Formula; Space group; Case; Method; Remark; Result; experiment
CsIO6Ti; P312; -; HSE; -; "theoretical largest eigenvalue gap in the neighborhood of the Fermi level 3.796 eV; theoretical gap between the highest occupied and lowest unoccupied levels 3.796 eV"; -
rhombohedral GaLaO3; R-3c; Nd_La defect, with 25% neodymium; HSE; doubtful; theoretical largest eigenvalue gap in the neighborhood of the Fermi level 5.168 eV; undoped GaLaO3 (Pnma): band gap 4.4 eV
Ge8S3Se4Te; Cm; Br_Se defect (site 2 of 4), 1/12 substitution; rev-vdW-DF2; -; "theoretical largest eigenvalue gap in the neighborhood of the Fermi level 0.271 eV; theoretical gap between the highest occupied and lowest unoccupied levels 0.000 eV"; -
ZnMoO4; P2/c; -; RS-DDH; -; "theoretical largest eigenvalue gap in the neighborhood of the Fermi level 3.798 eV; theoretical gap between the highest occupied and lowest unoccupied levels 3.798 eV"; band gap 3.22 eV (wolframite)
Ca2Zn2As3 (calcium zinc arsenide); P-1; Au_Zn defect (site 1 of 2), 1/8 substitution; HSE; -; "theoretical largest eigenvalue gap in the neighborhood of the Fermi level 0.677 eV; theoretical gap between the highest occupied and lowest unoccupied levels 0.000 eV"; -
GeS2; I-42d; vanadium incorporated on the Ge sublattice, 1/16 substitution; HSE; -; "theoretical largest eigenvalue gap in the neighborhood of the Fermi level 2.348 eV; theoretical gap between the highest occupied and lowest unoccupied levels 2.348 eV; M_tot per cell 1 μB; largest local spin magnetic moment μ_spin 0.999 μB"; undoped GeS2 (amorphous): optical gap 3.2 eV (298 K, approximate)
MoS3SeW; Pmc2_1; Cl_S defect (site 3 of 3), 1/12 substitution; GFN1-xTB (tight binding); doubtful: it relaxed to a cell whose proportions differ from the given one's by over 8%; "theoretical largest eigenvalue gap in the neighborhood of the Fermi level 0.526 eV; theoretical gap between the highest occupied and lowest unoccupied levels 0.000 eV"; -
AgNCO; R-3; -; vdW-DF2; -; "theoretical largest eigenvalue gap in the neighborhood of the Fermi level 2.941 eV; theoretical gap between the highest occupied and lowest unoccupied levels 2.941 eV"; -